DFT results

| compound | space group | system | functional | remark | result | lab value |
|---|---|---|---|---|---|---|
| Ta$_2$Ti$_2$GeSi | P4mm | at the lattice parameters of Ta$_2$V$_2$GeSi | HSE | - | calculated band gap 0.00 eV | - |
| Ti$_3$W$_5$ | I$\bar{4}$m2 | - | GGA-PBEsol | - | lowest optical phonon at the zone centre (negative if imaginary) 124.1 cm⁻¹; resistivity from phonons at 300 K (in the basal plane) 16.11 μΩ cm; resistivity from phonons at 300 K (along c) 38.37 μΩ cm; electron-phonon coupling constant λ 0.535; electrons' mean free path at 300 K 4.281 nm | - |
| MgZn$_3$O$_4$ | P$\bar{4}$m2 | - | revTPSS | - | energy of formation -1.68 eV/atom | - |
| BVO$_4$ | I4$_1$/amd | - | DSH | - | calculated smallest direct gap 2.659 eV | - |
| Mg$_2$Ge$_4$S$_3$Se$_3$ | Cm | - | GGA-PBEsol | - | lattice constant a 19.90 Å; lattice constant b 3.851 Å; lattice constant c 6.679 Å; density 4.630 g/cm³; mean distance to the nearest neighbour 2.673 Å; β of the conventional cell 109.6 ° | - |
| In$_3$GaAs$_3$Sb | Pm | uniaxial strain ε = +1.5% along [001] | PET-OMat-S (machine-learned potential) | without LO-TO splitting | top optical phonon 209 cm-1 | - |
| BaRhSnGe$_2$ | I4mm | - | r²SCAN | - | energy of formation -0.59 eV/atom | - |
| HfGe$_2$ | Cmcm | uniaxial strain ε = -1% along [001] | HSE | - | volume 17.7 Å³/atom | unstrained HfGe2 (Cmcm): volume 18.03 Å³/atom (diffraction) |